First-principles data

AlCrSe3 [P-3m1]
functional: r2SCAN+rVV10
V/N: 22.6 A^3/atom

Th3CdN [Pm-3m]
functional: r2SCAN
V/N: 25.1 A^3/atom

PtH [F-43m]
functional: r2SCAN
V/N: 9.7 A^3/atom

Ag2Be3S4 [P-4m2]
functional: PBE
V/N: 15.6 A^3/atom

Li3FeSiO5 [C2]
functional: r2SCAN+U
V/N: 8.1 A^3/atom

LiNiBr3 [R3c]
functional: r2SCAN+U+rVV10
V/N: 21.8 A^3/atom

AlSeBr [Pnma]
functional: HSE06+D3
V/N: 26.8 A^3/atom

LiMn4N4 [I4/m]
functional: r2SCAN
V/N: 10.4 A^3/atom

LaMgPd [P-62m]
functional: r2SCAN+rVV10
V/N: 23.7 A^3/atom

FeCrO3(PO4) [P21]
functional: r2SCAN+U
V/N: 14.0 A^3/atom

Sm2Co15Ga2 [R-3m]
functional: r2SCAN
V/N: 13.1 A^3/atom

3R-WSe2 [R3m]
functional: r2SCAN+D4
V/N: 20.9 A^3/atom
experiment: WSe2 (P63/mmc): volume 20.26 Å³/atom (diffraction)